* ScAlO3 [No. 161]: DFT (PBEsol) formation energy -3.32 eV/atom
* Ba2CuCl4I2 [No. 139]: DFT (LDA) (remark: doubtful: it includes the strain energy of another functional's geometry) formation energy -1.81 eV/atom
* AlBN2 [P-6m2]: DFT (LDA) volume 10.7 Å³/atom
* ThCr2Si2-type BaRh2As2 [No. 139], +2% axial strain in the [100] direction: DFT (r2SCAN) lattice constant c 12.92 Å, density 7.593 g/cm³, mean distance to the nearest neighbour 2.640 Å, shortest distance from As to its first shell of neighbours 2.440 Å, longest distance from As to its first shell of neighbours 2.464 Å, mean transverse strain -0.628 %; vs observed: unstrained BaRh2As2 (tetragonal ThCr2Si2 type, I4/mmm): a = 4.053, c = 12.77 Å (single crystal X-ray diffraction)
* Bi2Te3, 2D sheet: DFT (PBE) mean electron effective mass 0.11 m_e
* CuAu-ordered GaAs0.5Sb0.5: DFT (PBE) (remark: without LO-TO splitting) highest zone-center phonon frequency 228 cm-1
* PbZnSe2 [No. 166], -3.6% biaxial strain parallel to (0001): revPBE+D3(BJ) volume 22.1 Å³/atom
* ScMnB4 [No. 55]: DFT (PBE) formation energy -0.70 eV/atom
* NaMoO3 [No. 221]: DFT (PBEsol) (remark: doubtful) density of states within about 0.2 eV of the Fermi level 0.209 states/eV per atom, energy relative to the R-3c structure 7.23 meV/atom
* ordered Ca0.5Sr0.5TiO3 [No. 25], +2.25% axial strain in the [100] direction: DFT (PBE) energy relative to the unstrained cell 3.749 meV/atom, uniaxial stress, positive in tension 4.437 GPa
* chalcopyrite MgSiAs2: MS2 hole mass (harmonic mean over directions) 0.282 m_e
* ordered W0.75Mo0.25O3 [No. 25]: DFT (r2SCAN) formation energy -2.24 eV/atom
* Co2Ni2Cu [No. 166], +1.5% biaxial strain parallel to (0001): DFT (PBEsol) strain normal to the (0001) plane -0.854 %
* BaCoFeAs2 [I-4m2], -2% biaxial strain in the (001) plane: DFT (PBEsol) lattice constant a 3.787 Å, lattice constant c 12.99 Å, density 7.168 g/cm³, mean distance to the nearest neighbour 2.495 Å, shortest distance from Ba to its first shell of neighbours 3.319 Å, longest distance from Ba to its first shell of neighbours 3.787 Å
* MoReTe4 [P-6m2], at 2 GPa: DFT (LDA) net magnetic moment 0.07 μB/atom
* 3R-MoSSe [No. 160], -3% biaxial (0001) strain at constant perpendicular cell length: optB88-vdW energy relative to the unstrained cell 28.28 meV/atom, mean in-plane stress, positive in tension -8.090 GPa